First-principles data

- Fe3Co9Si4 (I4/mmm, #139): DFT-r2SCAN volume 10.8 Å³/atom
- InAl3Bi3As (R3m): DFT-r2SCAN volume 31.1 Å³/atom
- MoO3 (molybdic anhydride) (Pna2_1, #33): r²SCAN+U volume 13.8 Å³/atom; vs observed: MoO3 (Pnma): volume 12.69 Å³/atom (diffraction)
- ordered Ge0.5Si0.5 (P-3m1, #164): DFT-HSE06 volume 21.4 Å³/atom
- Mg2ZrAlB8 (P6/mmm, #191): DFT-r2SCAN volume 9.5 Å³/atom
- Ni5Si3 (Pbam, #55): DFT-r2SCAN volume 10.7 Å³/atom
- TiNbO4 (Pnc2): r²SCAN+U volume 11.3 Å³/atom
- Pb3MoO6 (C2/c, #15): DFT-HSE06 volume 18.4 Å³/atom